When Co1 Re1 Ta2 in Fm-3m, #225 (NM calculation) is calculated with r²SCAN, the formation energy is -0.17 eV/atom. We ran r2SCAN+D4, at 300 K with vibrations on Al2Si3O8(OH)2·H2O in P1 and found that its volume at 300 K with vibrations by r2SCAN is 10.08 Å³ per atom. We ran r²SCAN on Fe4BN4 in I-4 and found that its volume is 9.8 Å³/atom. We ran r²SCAN on Cd2 Pd2 U1 in I4/mmm, #139 and found that its density is 11.53 g/cm³, its energy above competing phases is 69 meV/atom, its cohesive energy is 3.50 eV/atom and its states at Fermi level is 0.64 per eV per atom. We ran r²SCAN on Hg1 Pb3 Pt2 Y3 in I-4m2, #119 (NM calculation) and found that its density is 10.45 g/cm³, its cohesive energy is 4.48 eV/atom and its states at Fermi level is 0.40 per eV per atom. When spinel zinc manganite is calculated with r²SCAN, the density is 5.28 g/cm³, the energy above competing phases is -14 meV/atom and the cohesive energy is 4.75 eV/atom. Measurements on it find a density of 5.18 g/cm³ (hetaerolite). We ran r2SCAN+rVV10 on Be1 F4 O4 P2 in I213, #199 and found that its formation energy is -2.75 eV/atom. We ran GGA-PBE on zirconium disulfide (ZrS2) in Pnnm, #58 and found that its calculated band gap is 0.59 eV. In the lab, ZrS2 (C6, P-3m1) shows a band gap of 1.68 eV (indirect). When Ba3 Na4 Pd3 in Cmmm, #65 is calculated with r2SCAN+rVV10, the formation energy is -0.27 eV/atom. When Cu2 Ge1 Na1 Te4 in I-42m, #121 is calculated with r²SCAN, the density is 5.19 g/cm³, the energy above competing phases is 81 meV/atom, the cohesive energy is 2.97 eV/atom and the states at Fermi level is 0.96 per eV per atom. When Li2 Mn1 Ni1 O4 in Imma, #74 is calculated with r²SCAN, the density is 4.66 g/cm³, the energy above competing phases is 31 meV/atom and the cohesive energy is 4.75 eV/atom. We ran r²SCAN on Fe2CrAl in Fm-3m and found that its magnetic moment is 0.00 μB/atom. Measurements on it find a saturation moment per atom of 0.417 μB (L21, 4.2 K). When Ta3ReS6 in P6322 is calculated with r²SCAN, the volume is 17.3 Å³/atom. When Eu7 H4 O9 in R-3m, #166 is calculated with GGA-PBE, the formation energy is -2.27 eV/atom. When CsNaCl2 in R-3m is calculated with r2SCAN+rVV10, the magnetic moment is 0.00 μB/atom. We ran r²SCAN on N2 Sr1 Zn2 in I41/amd, #141 and found that its magnetic moment is 0.00 μB/atom. We ran r2SCAN+U on K1 Na1 O6 U2 in Pmc21, #26 and found that its magnetic moment is 0.00 μB/atom. When B4 Ce1 Ir2 Os2 in P42, #77 is calculated with GGA-PBE, the magnetic moment is 0.03 μB/atom. When Bi1 Co1 S3 in Pnma, #62 is calculated with r2SCAN with spin-orbit coupling, the spin splitting at the valence edge in r2SCAN is 0.000 meV, the Rashba coefficient of the valence edge in r2SCAN is 0.00 eV Å, the spin splitting at the conduction edge in r2SCAN is 0.000 meV, the Rashba coefficient of the conduction edge in r2SCAN is 0.00 eV Å and the valley splitting of the valence edge in r2SCAN is 0.000 meV. When cesium hexafluorophosphate (CsPF6) in R-3, #148 is calculated with r2SCAN0, the calculated band gap is 11.47 eV. We ran r2SCAN+rVV10 on Br10 Fe2 Hf1 in P-1, #2 and found that its magnetic moment is 0.00 μB/atom. We ran r2SCAN+rVV10 on Sb3O4Cl in P2/c and found that its formation energy is -1.42 eV/atom. When M-yttrium tantalate is calculated with r2SCANh, the calculated least direct gap is 5.72 eV, the calculated band gap with spin-orbit coupling is 5.55 eV, the density is 7.58 g/cm³ and the energy above competing phases is -63 meV/atom. Experimentally, it has a band gap of 5.0 eV (transmittance). Experimentally, YTaO4 (phase not stated) has a density of 7.5 g/cm³ (Nb-activated phosphor). We ran r2SCAN+U on Co1 F1 I4 Sc1 in P-42c, #112 and found that its magnetic moment is 0.00 μB/atom. We ran HSE06 on Gd4C2H2Se in R-3m, #166 and found that its formation energy is -0.82 eV/atom. We ran r²SCAN on La2Mn2GaGe3 in I-4m2 and found that its magnetic moment is 0.00 μB/atom. When CsCl-type ZrRh is calculated with r²SCAN, the magnetic moment is 0.00 μB/atom. When Au3 K1 Sn3 in Pmmn, #59 is calculated with GGA-PBE, the density is 9.24 g/cm³, the energy above competing phases is -22 meV/atom, the cohesive energy is 3.08 eV/atom and the states at Fermi level is 0.37 per eV per atom. We ran r²SCAN on Mn1 U2 in P6/mmm, #191 and found that its density is 17.10 g/cm³, its cohesive energy is 4.75 eV/atom and its states at Fermi level is 1.387 per eV per atom. When Si3H(NH2)NCl7 in P1 is calculated with HSE06, the calculated least direct gap is 6.10 eV. We ran r2SCAN+rVV10 on Hf1 Se4 Sr2 in Pbam, #55 and found that its density is 5.70 g/cm³, its energy above competing phases is 38 meV/atom and its cohesive energy is 5.04 eV/atom. We ran r2SCAN+rVV10 on Br2 Fe1 Y2 in P-3m1, #164 and found that its formation energy is -0.99 eV/atom.